DFT results

## Ba2MgCd3Ge4 [C222], -1% biaxial strain in the (001) plane
DFT-r2SCAN results
lattice parameter a: 6.571 Å
lattice parameter b: 11.19 Å
c: 6.700 Å
ρ_calc: 6.247 g cm⁻³
mean nearest-neighbour (NN) spacing: 2.837 Å
minimum first-shell distance around Mg: 2.754 Å

## Sr2CaO3 [P-3m1], +0.5% biaxial strain in the (0001) plane
DFT-r2SCAN results
lattice parameter a: 3.587 Å
c: 8.735 Å
ρ_calc: 4.492 g cm⁻³
mean nearest-neighbour (NN) spacing: 2.517 Å
minimum first-shell distance around Ca: 2.471 Å
longest Ca bond length in the first coordination shell: 2.471 Å

## trigonal indium aluminum nitride In2AlN3 [No. 156], (0001) in-plane biaxial strain of -1%
DFT-r2SCAN results
lattice parameter a: 3.347 Å
c: 8.434 Å
ρ_calc: 6.061 g cm⁻³
mean nearest-neighbour (NN) spacing: 2.010 Å
minimum first-shell distance around N: 1.855 Å
longest N bond length in the first coordination shell: 2.185 Å

## orthorhombic lithium zinc phosphide [No. 36]
DFT-HSE06 results
lattice parameter a: 4.015 Å
lattice parameter b: 6.953 Å
c: 6.537 Å
ρ_calc: 3.759 g cm⁻³
mean nearest-neighbour (NN) spacing: 2.475 Å
mean nearest-neighbour (NN) distance of phosphorus for a coordination number of 7: 2.491 Å

## CsScS2 [P63/mmc]
DFT-r2SCAN results
lattice parameter a: 3.884 Å
c: 15.91 Å
ρ_calc: 3.867 g cm⁻³
mean nearest-neighbour (NN) spacing: 2.833 Å

## BaGeO3 [P212121]
DFT-r2SCAN results
lattice parameter a: 4.625 Å
lattice parameter b: 5.735 Å
c: 12.88 Å
ρ_calc: 5.018 g cm⁻³
mean nearest-neighbour (NN) spacing: 1.923 Å
mean nearest-neighbour (NN) distance of germanium for a coordination number of 4: 1.764 Å
measured: BaGeO3 (hexagonal): density = 4.73 g/cm³

## orthorhombic Ru2Cu2Zn3Cd intermetallic [No. 69]
DFT-r2SCAN results
lattice parameter a: 6.778 Å
lattice parameter b: 7.903 Å
c: 8.193 Å
ρ_calc: 9.653 g cm⁻³
mean nearest-neighbour (NN) spacing: 2.603 Å
minimum first-shell distance around Zn: 2.603 Å

## zinc-blende beryllium selenide, (111) in-plane biaxial strain of -2.4%
DFT-r2SCAN results
lattice parameter a: 5.101 Å
ρ_calc: 4.405 g cm⁻³
mean nearest-neighbour (NN) spacing: 2.200 Å
minimum first-shell distance around Se: 2.200 Å
longest Se bond length in the first coordination shell: 2.236 Å
out-of-plane strain normal to (111): 0.945 %
measured: unstrained BeSe (sphalerite, F-43m): density = 4.315 g/cm³; unstrained BeSe (zinc blende, F-43m): a = 5.148 Å (298 K)

## Ti2TaWN2 [P4mm]
DFT-r2SCAN results
lattice parameter a: 3.055 Å
c: 7.887 Å
ρ_calc: 11.02 g cm⁻³
mean nearest-neighbour (NN) spacing: 2.168 Å

## orthorhombic titanium trisulfide [No. 63], (010) in-plane biaxial strain of -0.75%
r2SCAN+D3(BJ) results
lattice parameter a: 4.937 Å
lattice parameter b: 17.73 Å
c: 3.374 Å
ρ_calc: 3.240 g cm⁻³
mean nearest-neighbour (NN) spacing: 2.241 Å
minimum first-shell distance around S: 2.034 Å
measured: unstrained TiS3 (P21/m): density = 3.25 g/cm³ (x-ray)

## KCaAs [P4/nmm]
DFT-r2SCAN results
lattice parameter a: 5.110 Å
c: 7.679 Å
ρ_calc: 2.552 g cm⁻³
mean nearest-neighbour (NN) spacing: 3.072 Å

## CsTlCu2Br3Cl [P1]
DFT-r2SCAN results
lattice parameter a: 6.750 Å
lattice parameter b: 7.046 Å
c: 7.179 Å
ρ_calc: 4.500 g cm⁻³
mean nearest-neighbour (NN) spacing: 2.475 Å
minimum first-shell distance around Cl: 2.124 Å

## Cu3Ni3Sn2 [Fmmm], +3% biaxial strain in the (100) plane
DFT-r2SCAN results
lattice parameter a: 6.987 Å
lattice parameter b: 7.718 Å
c: 7.940 Å
ρ_calc: 9.373 g cm⁻³
mean nearest-neighbour (NN) spacing: 2.603 Å
minimum first-shell distance around Cu: 2.603 Å

## delafossite CuInO2 [R-3m]
DFT-HSE06 results
lattice parameter a: 3.310 Å
c: 17.34 Å
ρ_calc: 6.368 g cm⁻³
mean nearest-neighbour (NN) spacing: 1.924 Å
minimum first-shell distance around Cu: 1.838 Å
longest Cu bond length in the first coordination shell: 1.838 Å
measured: a = 3.292, c = 17.388 Å (diffraction)

## trigonal Ag2SSnTe2 [No. 156]
DFT-r2SCAN results
lattice parameter a: 4.074 Å
c: 10.16 Å
ρ_calc: 7.067 g cm⁻³
mean nearest-neighbour (NN) spacing: 2.862 Å

## orthorhombic tin silicide SnSi2 [No. 74], (001) in-plane biaxial strain of -0.75%
DFT-r2SCAN results
lattice parameter a: 4.025 Å
lattice parameter b: 12.25 Å
c: 5.859 Å
ρ_calc: 4.021 g cm⁻³
mean nearest-neighbour (NN) spacing: 2.430 Å
minimum first-shell distance around Sn: 2.588 Å

## tetragonal MgPdZn2 intermetallic [No. 123]
DFT-r2SCAN results
lattice parameter a: 3.836 Å
c: 4.059 Å
ρ_calc: 7.271 g cm⁻³
mean nearest-neighbour (NN) spacing: 2.712 Å

## hexagonal Nb4SSe3 [No. 187], external pressure of 5 GPa
DFT-r2SCAN results
lattice parameter a: 6.747 Å
c: 3.431 Å
ρ_calc: 7.865 g cm⁻³
mean nearest-neighbour (NN) spacing: 2.533 Å
minimum first-shell distance around Se: 2.616 Å
longest Se bond length in the first coordination shell: 2.667 Å

## CsKPbF6 [P3m1]
DFT-r2SCAN results
lattice parameter a: 6.260 Å
c: 4.831 Å
ρ_calc: 4.995 g cm⁻³
mean nearest-neighbour (NN) spacing: 2.263 Å
minimum first-shell distance around F: 2.075 Å
longest F bond length in the first coordination shell: 2.083 Å

## orthorhombic yttrium scandium indium nitride Y2ScInN4 [No. 25], -3.6% [001] uniaxial strain
DFT-r2SCAN results
lattice parameter a: 3.376 Å
lattice parameter b: 4.846 Å
c: 6.414 Å
ρ_calc: 6.229 g cm⁻³
mean nearest-neighbour (NN) spacing: 2.301 Å
minimum first-shell distance around Y: 2.322 Å

## trigonal zirconium platinum selenide Zr3PtSe8 [No. 164], external pressure of 6 GPa
r2SCAN+D3(BJ) results
lattice parameter a: 3.676 Å
c: 22.23 Å
ρ_calc: 7.024 g cm⁻³
mean nearest-neighbour (NN) spacing: 2.608 Å
minimum first-shell distance around Pt: 2.484 Å
longest Pt bond length in the first coordination shell: 2.484 Å

## VO [P4/nmm]
DFT-PBEsol results
lattice parameter a: 2.797 Å
c: 4.436 Å
ρ_calc: 6.405 g cm⁻³
mean nearest-neighbour (NN) spacing: 2.037 Å
minimum first-shell distance around O: 2.037 Å
longest O bond length in the first coordination shell: 2.118 Å
measured: VO (rock-salt, Fm-3m): density = 5.758 g/cm³ (287 K)

## orthorhombic AlInPSb [No. 25], external pressure of 3 GPa
DFT-r2SCAN results
lattice parameter a: 4.151 Å
lattice parameter b: 4.225 Å
c: 5.948 Å
ρ_calc: 4.688 g cm⁻³
mean nearest-neighbour (NN) spacing: 2.491 Å
minimum first-shell distance around Sb: 2.603 Å

## rhombohedral scandium aluminum nitride ScAlN2 [No. 160], external pressure of 16 GPa
DFT-r2SCAN results
lattice parameter a: 3.165 Å
c: 15.89 Å
ρ_calc: 3.612 g cm⁻³
mean nearest-neighbour (NN) spacing: 1.898 Å
minimum first-shell distance around Al: 1.842 Å
longest Al bond length in the first coordination shell: 1.914 Å

## PbCdSeTe [R3m]
DFT-PBEsol results
lattice parameter a: 4.283 Å
c: 20.86 Å
ρ_calc: 7.910 g cm⁻³
mean nearest-neighbour (NN) spacing: 2.947 Å

## In5N2P2As [R3m], +2.4% biaxial strain in the (0001) plane
DFT-r2SCAN results
lattice parameter a: 4.027 Å
c: 48.36 Å
ρ_calc: 5.419 g cm⁻³
mean nearest-neighbour (NN) spacing: 2.357 Å
minimum first-shell distance around P: 2.508 Å
longest P bond length in the first coordination shell: 2.549 Å

## NiIn2 [Fm-3m]
DFT-r2SCAN results
lattice parameter a: 6.170 Å
ρ_calc: 8.153 g cm⁻³
mean nearest-neighbour (NN) spacing: 2.672 Å
mean nearest-neighbour (NN) distance of nickel for a coordination number of 8: 2.672 Å

## SrRh2GeAs [Fmm2]
DFT-r2SCAN results
lattice parameter a: 5.879 Å
lattice parameter b: 5.874 Å
c: 11.13 Å
ρ_calc: 7.623 g cm⁻³
mean nearest-neighbour (NN) spacing: 2.611 Å
mean nearest-neighbour (NN) distance of strontium for a coordination number of 20: 3.528 Å

## trigonal Pb5S5SnTe [No. 156]
DFT-PBEsol results
lattice parameter a: 4.110 Å
c: 22.27 Å
ρ_calc: 7.353 g cm⁻³
mean nearest-neighbour (NN) spacing: 2.906 Å

## monoclinic GaSb3Se3Te3 [No. 6]
r2SCAN+rVV10 results
lattice parameter a: 7.091 Å
lattice parameter b: 4.048 Å
c: 10.22 Å
ρ_calc: 6.074 g cm⁻³
mean nearest-neighbour (NN) spacing: 2.739 Å
conventional unit-cell parameter β: 100.5 °

## tetragonal cesium calcium phosphide CsCaP [No. 129], external pressure of 2 GPa
DFT-r2SCAN results
lattice parameter a: 4.972 Å
c: 7.888 Å
ρ_calc: 3.474 g cm⁻³
mean nearest-neighbour (NN) spacing: 3.075 Å
minimum first-shell distance around P: 2.856 Å
longest P bond length in the first coordination shell: 2.856 Å

## rhombohedral cesium germanium chloride [No. 160]
DFT-HSE06 results
lattice parameter a: 7.775 Å
c: 9.667 Å
ρ_calc: 3.070 g cm⁻³
mean nearest-neighbour (NN) spacing: 2.672 Å
measured: CsGeCl3 (hexagonal): density = 3.15 g/cm³ (298 K)